DFT results

HfZrGe [No. 129] was studied in DFT-PBEsol, where its formation energy equals -0.65 eV per atom.

Within DFT-PBEsol, PtV2Si2 [No. 127] is found to have a volume of 13.2 Å³ per atom.

Sn3Ge4C [No. 156] was studied in DFT-r2SCAN, where its density of states within about 0.2 eV of the Fermi level equals 0.116 states/eV per atom.

Cd3HgSSeTe2 [Cm] was studied in DFT-HSE06 (remark: doubtful: it includes the strain energy of another functional's geometry), where its energy of mixing from Cd4SSeTe2 and Hg4SSeTe2 in the P-42m structure equals 2.476 meV/atom.

Within DFT-r2SCAN, Li2PtO3 [No. 12] (uniaxial [100] strain of +0.75%) is found to have an energy relative to the unstrained cell of 0.290 meV/atom and a uniaxial stress, positive in tension of 1.342 GPa.

TiSiO4 [No. 30] was studied in DFT-HSE06, where its formation energy equals -2.90 eV per atom.

Within HSE03, ZnCd3SSe2Te [Cm] (+3% uniaxial strain along [010]) (remark: without LO-TO splitting) is found to have a highest zone-center phonon frequency of 262 cm⁻¹.

MgAg2ZrSe4 [No. 121] was studied in DFT-HSE06, where its lowest optical phonon at the zone centre (negative if imaginary) equals 33.24 cm⁻¹.

Cs3Rb2CuSb2 [No. 166] ([0001], [11-20] shear strain component = +4.5%) was studied in DFT-PBEsol (remark: without LO-TO splitting), where its highest zone-center phonon frequency equals 235 cm⁻¹.

Within DFT-r2SCAN, NaScAg2Cl6 [No. 146] (+0.75% isotropic strain within the (0001) plane) is found to have a lattice constant a of 6.821 Å, a lattice constant c of 17.91 Å, a density of 3.426 g/cm³, a mean distance to the nearest neighbour of 2.557 Å, a shortest distance from Ag to its first shell of neighbours of 2.638 Å and a longest distance from Ag to its first shell of neighbours of 2.975 Å.

MnS [No. 36] was studied in DFT-HSE06, where its volume equals 22.2 Å³ per atom. In experiments on MnS (F-43m), the volume is 21.95 Å³/atom (diffraction).

FrKF2 [No. 166] (-2.4% isotropic strain within the (0001) plane) was studied in r²SCAN+SOC, where its energy relative to the unstrained cell equals 3.998 meV/atom and its mean in-plane stress, positive in tension equals -1.157 GPa.

SrN3Br [No. 11] was studied in r²SCAN+D3(BJ) (remark: without LO-TO splitting), where its highest zone-center phonon frequency equals 2159 cm⁻¹.

Within PET-MAD-S 1.6 (machine-learned potential), La4S2TeSeH4 [C2/m] (+1.6% biaxial strain in the (001) plane) is found to have an energy relative to the unstrained cell of 4.555 meV/atom and a mean in-plane stress, positive in tension of 2.195 GPa.

NbGaPd2 [No. 22] was studied in r²SCAN+SOC, where its density of states within about 0.4 eV of the Fermi level equals 0.482 states/eV per atom.

chalcopyrite MgSiN2 [I-42d] was studied in DFT-HSE06, where its theoretical band gap equals 4.76 eV. Experiment gives MgSiN2 (wurtzite-type superstructure, orthorhombic, Pna21) a band gap of 5.6 eV (powder, X-ray absorption and emission spectroscopy).

Within DFT-HSE06, brownmillerite Sr2In2O5 [No. 46] (uniaxial [001] strain of -1%) is found to have a theoretical smallest direct gap of 2.290 eV.

CoNi3S4 [No. 215] was studied in optB88-vdW, where its formation energy equals -0.49 eV per atom.

Within DFT-r2SCAN, CdZnGeS4 [No. 82] (remark: without LO-TO splitting) is found to have a highest zone-center phonon frequency of 391 cm⁻¹.

Within DFT-HSE06, Hg5S4Se [Cm] is found to have a formation energy of -0.26 eV per atom.

D03 Fe3Ga [Fm-3m] (at 4 GPa) was studied in DFT (LDA), where its net magnetic moment equals 1.34 μB per atom.

Na8SF6 [No. 148] was studied in B3LYP+SOC, where its theoretical smallest direct gap equals 4.310 eV.

Y2IrAgC [No. 123] was studied in r²SCAN+SOC, where its formation energy equals -0.65 eV per atom.

Zr2PdCu [No. 123] was studied in DFT-HSE06, where its theoretical band gap equals 0.00 eV.